Computed values

hexagonal B2Cl3I3 (space group P-6) (1 GPa) was studied in optPBE-vdW (remark: without LO-TO splitting), where its highest zone-center phonon frequency equals 884 cm⁻¹.
hexagonal Ti3AsN (space group P63/mmc) was studied in PET-OMat-S (machine-learned potential) (remark: doubtful: the cell is unstable against strain in DFT), where its elastic constant C11 equals 214.3 GPa, its elastic constant C12 equals 122.7 GPa, its elastic constant C13 equals 95.50 GPa, its elastic constant C33 equals 150.1 GPa and its elastic constant C44 equals -71.28 GPa.
Within DFT-PBEsol, tetragonal AlCdPt2 (space group P4/mmm) (remark: without LO-TO splitting) is found to have a highest zone-center phonon frequency of 346 cm⁻¹.
hexagonal MnCo4Fe (space group P6/mmm) was studied in DFT-PBEsol (remark: doubtful), where its net magnetic moment equals 0.65 μB per atom.
B3P2Bi (space group P3m1) was studied in HISS, where its volume equals 14.1 Å³ per atom.
Within DFT-r2SCAN, monoclinic Cd2SrBr5Cl (space group Cm) (remark: doubtful: two programs disagree under PBEsol) is found to have a lattice constant a of 17.33 Å.
Within HSE12s, triclinic Sn2Ge2RuP4 (space group P1) is found to have a mean electron effective mass of 0.22 electron masses.
trigonal Ti3SO5 (space group P31m) was studied in GFN1-xTB (tight binding), where its volume equals 11.9 Å³ per atom.
Within vdW-DF-C09, orthorhombic ZnAu2CdBa (space group F222) (remark: doubtful) is found to have a density of states within about 0.4 eV of the Fermi level of 0.442 states/eV per atom.
tetragonal Al4CuSi (space group I41/amd) was studied in SevenNet-0 (machine-learned potential), where its formation energy equals -0.09 eV per atom.
rhombohedral Bi2AuRuO6 (space group R3) was studied in AM05, where its volume equals 14.3 Å³ per atom.
tetragonal NaKSe (space group P4/nmm) was studied in DFT-PBEsol, where its shear modulus (Hill average) equals 12.26 GPa, its Young's modulus (Hill average) equals 31.01 GPa, its elastic constant C11 equals 41.56 GPa, its elastic constant C12 equals 6.24 GPa and its elastic constant C13 equals 16.27 GPa.
orthorhombic InScY2N4 (space group Pmm2) (uniaxially strained by -3.6% along [001]) was studied in DFT-PBEsol, where its energy relative to the unstrained cell equals 17.61 meV/atom and its uniaxial stress, positive in tension equals -12.09 GPa.
orthorhombic PbSeS (space group Pmn21) was studied in DFT-HSE06 (remark: doubtful: the cell and its end members may not have kept one structure), where its energy of mixing from PbSe2 and PbS2 in the Pnnm structure equals 10.08 meV/atom.
Within MACE-MPA-0 (machine-learned potential), tetragonal Sn8Cu2PdIn (space group I4/mmm) (remark: without LO-TO splitting) is found to have a highest zone-center phonon frequency of 133 cm⁻¹.
Within GFN1-xTB (tight binding), WZ indium phosphide (remark: without LO-TO splitting) is found to have a highest zone-center phonon frequency of 336 cm⁻¹. In the lab, InP (zinc blende, F-43m) shows a highest zone-centre phonon of 302 cm⁻¹ (confocal micro-Raman).